Calculated properties

crystal	space group	system	functional	volume [Å³ per atom]	experimental value
MgC₂O₄	P2₁/c, #14	-	hybrid DFT (HSE06)	10.4	-
Rb2MgSbI	P4/nmm	no spin	optB86b-vdW	39.3	-
GeAs2Te4	R3m	-	r²SCAN+rVV10	27.8	-
Cs₂AgZnF₆	P4₂/mnm, #136	-	DFT (r2SCAN)	16.6	-
ScNbI7	C2/m	-	r²SCAN+rVV10	36.5	-
LiMgN	F-43m, #216	-	DFT (r2SCAN)	10.2	-
BaAg₂PbS₃	P2₁/m, #11	-	hybrid DFT (HSE06)	25.1	-
NaAlSi	P4/nmm, #129	-	r²SCAN+rVV10	20.4	volume 21.03 Å³/atom (diffraction)
ZnFeOCl3	P-4m2	-	r²SCAN+U+rVV10	21.5	-
Ra₂YPaO₆	I4/m, #87	-	DFT (r2SCAN)	17.3	-
NaPF6	R-3	-	DFT (r2SCAN)	12.6	NaPF6 (Fm-3m): volume 13.79 Å³/atom (diffraction)
Na₂S	P4₂/mmc, #131	-	DFT (r2SCAN)	23.3	Na2S (Fm-3m): volume 23.39 Å³/atom (diffraction)
HfV₂S₄	Pmna, #53	-	DFT (r2SCAN)	18.1	-
Sr₂MgO₂Cl₂	C2/m, #12	-	r²SCAN+rVV10	19.8	-
BaY₂S₄	Cmcm, #63	-	r²SCAN+rVV10	25.6	-
Li₂Y₃CuGe₃	P-6m2, #187	-	DFT (r2SCAN)	19.7	-
ZrMnFeRh5	P4/mmm	-	DFT (r2SCAN)	14.3	-
CsCuCl₃	P6₃, #173	-	r²SCAN+rVV10	39.9	CsCuCl3 (P6122): volume 26.94 Å³/atom (diffraction)
NaCa₂Tl	Fm-3m, #225	-	DFT (r2SCAN)	30.3	-
Mn₂SiO₄	Cmcm, #63	-	DFT (r2SCAN)	13.7	Mn2SiO4 (Pnma): volume 11.61 Å³/atom (diffraction)
K₃Au₅In	Imma, #74	-	DFT (PBE)	27.0	volume 25.80 Å³/atom (293 K, diffraction)
CsCa(OH)₃	R3c, #161	-	r²SCAN+rVV10	13.1	-
Cu₃TiSe₃I	R3m, #160	-	DFT (PBE)	24.6	-
TiCoSi	Pnma, #62	-	DFT (PBE)	13.0	-
Ca₂Ir₇Pt₂B₆	C222, #21	-	DFT (r2SCAN)	13.9	-
LuPdZn₂	F-43m, #216	-	DFT (r2SCAN)	17.0	-
CsPF₆	Pa-3, #205	-	r²SCAN0	16.6	-
Y₂Ni₁₅Ag₂	R-3m, #166	-	DFT (r2SCAN)	12.9	-
La₂CuMnO₆	I4/m, #87	-	DFT (r2SCAN)	11.6	-
Ge₂SbTe₂	R3m, #160	-	r²SCAN+D4	28.6	-
SrIr₂As₂	I4/mmm, #139	-	DFT (r2SCAN)	20.2	-
Y₄IrGe₃	Pmm2, #25	-	DFT (r2SCAN)	22.6	-